First-principles data

1. hexagonal diamond Si, +3% biaxial strain in the (0001) plane: SCC-DFTB (tight binding) volume 21.3 Å³ per atom [measured: unstrained Si (Fd-3m): volume 20.02 Å³/atom (300 K, diffraction)]
2. wurtzite ZnS: GGA-PBEsol volume 19.2 Å³ per atom [measured: volume 19.81 Å³/atom (diffraction)]